DFT results

PET-OMat-S (machine-learned potential) run on rhombohedral W3Ti2Si2C7 in R3m, No. 160, [0001] axis strained uniaxially by -1% finished: ΔE vs. the undeformed cell = 1.067 meV atom⁻¹, σ (uniaxial, tension positive) = -2.610 GPa
G0W0+BSE run on monoclinic zirconia, sheared by +4.5% between the [010] and [100] axes finished: ground-state direct-exciton binding energy = 0.481 eV, lowest bright exciton energy = 4.876 eV, BSE refractive index at 589 nm = 2.292 [experiment: unstrained ZrO2 (baddeleyite, P21/c): refractive index 2.2 (at 589 nm)]
rVV10 run on trigonal Pb2VMo2Se10 in P-3m1, No. 164, with the lattice vectors of Sn2VMo2Se10 finished: net magnetic moment μ = 0.08 μB/atom
r2SCAN meta-GGA run on Pb2CdS3 in Amm2 finished: E_f = -0.59 eV/atom
rev-vdW-DF2 run on NbSTe in Cm, at 3 GPa (remark: doubtful: the average over energy may be far from the value at the Fermi level itself, and can even change the other way) finished: electronic density of states near the Fermi level (within about 0.4 eV) = 0.693 states/eV per atom
TASK run on orthorhombic indium monosulfide in Pnnm, No. 58, [001] axis strained uniaxially by +1.5% finished: harmonic average of the effective mass of holes over crystal directions = 0.787 mₑ
r2SCAN meta-GGA run on cubic SiC2N4 in Pn-3m, No. 224, (001)-plane biaxial strain: +3% (remark: doubtful) finished: harmonic average of the effective mass of holes over crystal directions = 0.885 mₑ
r2SCAN+D3(BJ) run on monoclinic C3F3BrN2S3 in P21/m, No. 11 finished: volume = 18.3 Å³/atom
SevenNet-0 (machine-learned potential) run on rhombohedral barium germanate in R-3m, No. 166, with the lattice vectors of BaSiO3 finished: bulk modulus K = 178 GPa
rev-vdW-DF2 run on cubic Li2RhGa in F-43m, No. 216, (001)-plane biaxial strain: -2.4% (remark: without LO-TO splitting) finished: ω_max(Γ) = 445 cm^-1
r2SCAN meta-GGA run on rhombohedral ordered In0.5Ga1.5NAs in R3m, No. 160, under 4 GPa (remark: doubtful: the cell's symmetry or starting geometry may have kept it from a lower structure) finished: a-axis lattice constant = 3.596 Å, cell parameter along the c axis = 36.82 Å, theoretical density = 6.063 g/cm3, average nearest-neighbor distance = 2.155 Å, shortest center-to-vertex distance in the In coordination polyhedron = 2.126 Å, maximum first-shell bond length around indium = 2.126 Å
DFT-LDA run on orthorhombic Hg2MnPN4 in Fmm2, No. 42 finished: net magnetic moment μ = 0.00 μB/atom
DFT (PBEsol) run on CsLaS2 in R-3m, +1.6% biaxial strain in the (11-20) plane, other dimensions held finished: minimum optical phonon frequency ω_min at the Γ point (imaginary modes negative) = 49.65 cm^-1
HSE06 hybrid DFT run on 4H-germanium in P63/mmc, No. 194, sheared by +4.5% between the [11-20] and [1-100] axes finished: calculated VBM–CBM gap = 0.30 eV
HSE06 hybrid DFT run on LaCoSb in I41md (remark: doubtful: it relaxed to a cell whose proportions differ from the given one's by over 8%; without LO-TO splitting) finished: ω_max(Γ) = 251 cm^-1
PET-MAD-S 1.6 (machine-learned potential) run on rhombohedral Ca2Rh3Zn in R-3m, No. 166, [0001] axis strained uniaxially by +2% finished: ΔE vs. the undeformed cell = 3.400 meV atom⁻¹, σ (uniaxial, tension positive) = 3.101 GPa
SevenNet-0 (machine-learned potential) run on trigonal Ru2Pt7 in P-31m, No. 162 finished: E_f = 0.04 eV/atom
HSE06 hybrid DFT run on TmCuGe in P63mc, +2.4% uniaxial strain along [11-20] finished: net magnetic moment μ = 0.67 μB/atom
r2SCAN meta-GGA run on RbUO3Cl in P21/m, +2% uniaxial strain along [100] finished: minimum optical phonon frequency ω_min at the Γ point (imaginary modes negative) = 38.89 cm^-1, ⟨ε∞⟩ = 3.299, polarization-averaged long-wavelength refractive index = 1.816
HSE06+D3(BJ) run on monoclinic Ti2SnPtTe8 in P2/m, No. 10 finished: calculated VBM–CBM gap = 0.00 eV
r2SCAN+D3(BJ) run on triclinic C18H10Cl2O2Se2 in P-1, No. 2, under 1 GPa finished: calculated lowest direct band-gap energy E_dir = 1.222 eV
vdW-DF-cx run on trigonal PbCdZn2Se4 in P3m1, No. 156 finished: harmonic average of the effective mass of holes over crystal directions = 0.690 mₑ
PBEsol+DMFT run on Hf3Ti3Ru4Ir2 in P4/mmm finished: largest paramagnetic-state d-shell local moment at long times = 0.105 μ_B, highest instantaneous on-site magnetic moment of the d electrons = 1.566 μ_B, mass enhancement factor = 1.111
HSE06+D3(BJ) run on monoclinic C12H12O4 in C2/m, No. 12 finished: volume = 8.9 Å³/atom [experiment: volume 9.20 Å³/atom (293 K, diffraction)]
MACE-MPA-0 (machine-learned potential) run on Li5IrO4 in C2/m finished: volume = 10.6 Å³/atom
r2SCAN meta-GGA run on hexagonal Zr4LiC2Bi in P-6m2, No. 187 finished: E_f = -0.60 eV/atom
r2SCAN meta-GGA run on wurtzite indium phosphide, (10-10)-plane biaxial strain: -2.4% finished: volume = 25.0 Å³/atom [experiment: unstrained InP (F-43m): volume 25.27 Å³/atom (diffraction)]
HSE06 hybrid DFT run on tetragonal MgSc2CSn in P4/mmm, No. 123 finished: calculated VBM–CBM gap = 0.00 eV
SevenNet-l3i5 (machine-learned potential) run on triclinic Ag2CuPO4 in P1, No. 1 finished: polycrystalline shear modulus in the Voigt-Reuss-Hill approximation = 14.96 GPa, isotropic Young's modulus in the Voigt–Reuss–Hill (VRH) scheme = 41.67 GPa, ν (Hill average) = 0.392, longitudinal wave velocity of the polycrystalline aggregate = 3.817 km/s, transverse elastic wave velocity in the polycrystal = 1.607 km/s, Debye temperature ΘD from the average sound velocity = 227.7 K
r2SCAN meta-GGA run on Au2HgSnSSe3 in Cm finished: volume = 27.1 Å³/atom
PET-OMat-S (machine-learned potential) run on tetragonal SrAuNiBiSb in P4/nmm, No. 129 finished: volume = 24.3 Å³/atom
mBJ run on Sr2AuAsO6 in C2/m, +1.5% biaxial strain in the (010) plane, other dimensions held finished: CBM effective mass = 2.78 mₑ